{"compound": "MnFe₄Al₃", "space_group": "#123", "method": "GGA-PBEsol", "atomic volume [Å3/atom]": 11.2}
{"compound": "ordered Mg₂Si₀.₅Ge₀.₅O₄", "space_group": "#26", "method": "SevenNet-0 (machine-learned potential)", "atomic volume [Å3/atom]": 11.0}
{"compound": "Y5N", "space_group": "R-3m", "method": "GGA-PBEsol", "atomic volume [Å3/atom]": 25.6}
{"compound": "Sr2Ca2SnPb3Te8", "space_group": "C2/m", "method": "r²SCAN", "atomic volume [Å3/atom]": 35.0}
{"compound": "Ag₂CuAl", "space_group": "#99", "method": "GGA-PBEsol", "atomic volume [Å3/atom]": 14.8}
{"compound": "Ca₂CdI₆", "space_group": "#162", "method": "r²SCAN+D3(BJ)", "atomic volume [Å3/atom]": 39.2}
{"compound": "CuBS2", "space_group": "P21", "method": "r²SCAN", "atomic volume [Å3/atom]": 15.8}
{"compound": "SrCaMgPBi", "space_group": "#36", "method": "r²SCAN", "atomic volume [Å3/atom]": 29.4}
{"compound": "CrRu₃", "space_group": "#44", "method": "PET-OMat-S (machine-learned potential)", "atomic volume [Å3/atom]": 13.3}
{"compound": "BaPd₂Al", "space_group": "#59", "method": "SevenNet-l3i5 (machine-learned potential)", "atomic volume [Å3/atom]": 24.5}
{"compound": "TlAt", "space_group": "Fm-3m", "method": "PET-MAD-S 1.6 (machine-learned potential)", "atomic volume [Å3/atom]": 46.8}
{"compound": "Y₅Bi₄S", "space_group": "#87", "method": "r²SCAN", "atomic volume [Å3/atom]": 29.5}
{"compound": "BaCaAu2", "space_group": "P4/mmm", "method": "GGA-PBEsol", "atomic volume [Å3/atom]": 26.2}
{"compound": "SrZrPI", "space_group": "#160", "method": "PET-OMat-S (machine-learned potential)", "atomic volume [Å3/atom]": 27.5}
{"compound": "PtAs", "space_group": "#194", "method": "GGA-PBEsol", "atomic volume [Å3/atom]": 17.6}
{"compound": "Ti₃S", "space_group": "#63", "method": "r²SCAN", "atomic volume [Å3/atom]": 15.0}
{"compound": "sulvanite Cu₃VS₄", "space_group": "#215", "method": "AM05", "atomic volume [Å3/atom]": 19.1, "observed": "volume 19.59 Å³/atom (diffraction)"}
{"compound": "Li₂O", "space_group": "#225", "method": "GGA-PBEsol", "atomic volume [Å3/atom]": 8.0, "observed": "volume 8.26 Å³/atom (diffraction)"}
{"compound": "Mg₃In₂Ga", "space_group": "#65", "method": "SevenNet-l3i5 (machine-learned potential)", "atomic volume [Å3/atom]": 22.2}
{"compound": "Ga₆AsN₅", "space_group": "#157", "method": "PET-MAD-S 1.6 (machine-learned potential)", "atomic volume [Å3/atom]": 12.9}
{"compound": "Ca3PBr2Cl", "space_group": "P4/mmm", "method": "HSE", "atomic volume [Å3/atom]": 28.2}
{"compound": "Ta₈Cr", "space_group": "#139", "method": "r²SCAN", "atomic volume [Å3/atom]": 17.3}
{"compound": "Nb3VIr4", "space_group": "I4/mmm", "method": "GGA-PBEsol", "atomic volume [Å3/atom]": 15.0}
{"compound": "HfTiMoC₂N", "space_group": "#44", "method": "GGA-PBEsol", "atomic volume [Å3/atom]": 10.6}